| Crystal | Symmetry | System | Theory | Remark | Result | lab value |
|---|---|---|---|---|---|---|
| orthorhombic Ru<sub>2</sub>MoNb<sub>3</sub> | Cmmm, #65 | - | SOGGA | - | formation enthalpy -0.22 eV per atom | - |
| MgBi2O6 | P42/mnm | +1% uniaxial strain along [001] | PBEsol | - | calculated VBM–CBM gap 0.00 eV | unstrained MgBi2O6 (P42/mnm): band gap = 1.8 eV (powder, optical band gap) |
| tetrataenite (FeNi) | - | [100] axis strained by +3%, remaining dimensions unchanged | r2SCAN | - | ⟨d<sub>NN</sub>⟩ 2.516 angstrom; shortest Fe nearest-neighbour distance 2.516 angstrom; longest Fe–X distance (X = first-shell neighbor) 2.592 angstrom | - |
| Ta2Al | Fmmm | - | PBEsol | - | electron-phonon mass enhancement parameter λ 0.514; 300 K electron mean free path 5.789 nm | - |
| Al2CO | I-42d | - | LDA | doubtful: it includes the strain energy of another functional's geometry | formation enthalpy -1.39 eV per atom | - |
| cubic FeLaSr<sub>2</sub>O<sub>6</sub> | Fm-3m, #225 | - | r2SCAN | not the ground state | cell volume per atom 14.1 A^3/atom | - |
| tetragonal Al<sub>2</sub>GaP<sub>2</sub>As | I-4m2, #119 | - | PBEsol | doubtful | effective mass of electrons 0.33 m0 | - |
| tetragonal PdAgTi<sub>4</sub>Zr<sub>6</sub> | I4/mmm, #139 | - | HISS | - | calculated VBM–CBM gap 0.00 eV | - |